Fe (space group P2/m)
functional: r²SCAN
largest atomic moment: 2.94 μB
magnetisation: 2.61 T
size of the spin polarisation at Fermi level: 61 %
lead of parallel spins over the best other order: 26 meV per magnetic atom
measured: Fe (Im-3m): saturation magnetisation = 2.14 T (290 K); Fe (fcc, Fm-3m): ordered moment = 0.7 μB (for Fe, metastable fcc phase)

SnSe (tin selenide) (space group Pnma)
functional: r²SCAN+rVV10
calculated band gap: 0.78 eV
measured: SnSe (orthorhombic (GeS-type, Pnma)): band gap = 0.99 eV (single crystal, 20 K, x-polarised optical absorption)

intermetallic Tb₂Ni₂Zn (space group Immm)
functional: r²SCAN
formation energy: -0.46 eV/atom

KYHfTiO₆ (space group P2₁/c)
functional: HSE06
calculated least direct gap: 4.58 eV

Ba₆Ga₂TeO₁₂ (space group C2/m)
functional: r²SCAN+rVV10
shear modulus: 42 GPa
Young's modulus: 110 GPa

K₇Ga₉S₁₆ (potassium gallium sulfide) (space group P1̄)
functional: r²SCAN+rVV10
volume: 24.4 Å³/atom

WTe₂S₂O₁₅ (space group P1̄)
functional: r²SCAN+D4
formation energy: -1.31 eV/atom

intermetallic TaMoAu (space group C2/m)
functional: r²SCAN
density: 15.48 g/cm³
energy above competing phases: 87 meV/atom
cohesive energy: 5.73 eV/atom
states at Fermi level: 0.45 per eV per atom

La₄Si₂PO₈Cl (space group P2₁/m)
functional: HSE06
calculated band gap: 3.21 eV

Mg₃₄SiTe₃₆ (space group P4̄m2)
functional: HSE06
calculated band gap: 1.64 eV

FeGa(AsO₄)₂ (space group C2/m), neutral vacant oxygen site, O-rich
functional: r²SCAN+U
formation energy: 2.29 eV

CuMg₂AlTe₄ (copper magnesium aluminum telluride) (space group I4̄), hydrogen interstitial
functional: the study of a defect (r²SCAN+rVV10, against HSE06's band edges)
defect's formation energy in mid-gap, under the growth that favours it: 1.55 eV

Zr₈N₅ (zirconium nitride) (space group P4̄m2)
functional: r²SCAN
density: 6.82 g/cm³
energy above competing phases: 31 meV/atom
cohesive energy: 6.87 eV/atom
states at Fermi level: 0.44 per eV per atom

La₇NdBi₇IO₃₂ (space group P1)
functional: r²SCAN
volume: 14.8 Å³/atom

intermetallic Mn₃Fe₉Co (space group P1)
functional: r²SCAN
calculated band gap: 0.00 eV

Mn2FeAl4Si2 (space group I4/mmm)
functional: HSE06
calculated band gap: 1.78 eV

Yb3Cd2As2Se2 (space group R-3m)
functional: r²SCAN
shear modulus: 36 GPa
Young's modulus: 89 GPa

Sc2Se3 (space group Ia-3)
functional: HSE06
calculated band gap: 2.04 eV
measured: Sc2Se3 (Fddd): band gap = 2.13 eV

HfNbO₄ (hafnium niobium oxide) (space group P1̄)
functional: SCAN
largest atomic moment: 0.43 μB
magnetisation: 0.00 T
lead of parallel spins over the best other order: -12 meV per magnetic atom

Pt₅Au₄B (platinum gold boride) (space group Cmcm)
functional: r²SCAN
volume: 15.4 Å³/atom

Pb2MnO4 (space group P42/mbc)
functional: r²SCAN+U
calculated band gap: 0.97 eV

Sc₃Hf₂B₄N₃ (space group R3̄m)
functional: r²SCAN
magnetic moment: 0.00 μB/atom

Co₂FeSi (cobalt iron silicide) (space group Cmcm)
functional: r²SCAN
formation energy: -0.37 eV/atom
measured: Co2FeSi (Fm-3m): formation enthalpy = -154 kJ/mol (powder, 298 K, high-temperature direct synthesis calorimetry)

Cu₃O₂(O₂) (space group P1̄)
functional: r²SCAN+U+rVV10
largest atomic moment: 0.64 μB
magnetisation: 0.00 T
lead of parallel spins over the best other order: -49.4 meV per magnetic atom